Computed values

* ZrTiCo2Cu2In2 (P-4m2), +1.6% biaxial strain in the (110) plane: r2SCAN+SOC volume per atom 15.2 Å^3/atom
* trigonal AcF2I (P-3m1), ε_[1-100] = -2.4%, uniaxial: r2SCAN+rVV10 volume per atom 23.7 Å^3/atom
* AuSn2In (I4/mmm): r2SCAN+D3(BJ)-ATM volume per atom 23.6 Å^3/atom
* stannite SnCdCu2Se4 (I-42m), -3.6% biaxial strain parallel to (100): BLYP volume per atom 26.4 Å^3/atom; vs experimental value: unstrained SnCdCu2Se4 (I-42m): volume 24.26 Å³/atom (diffraction)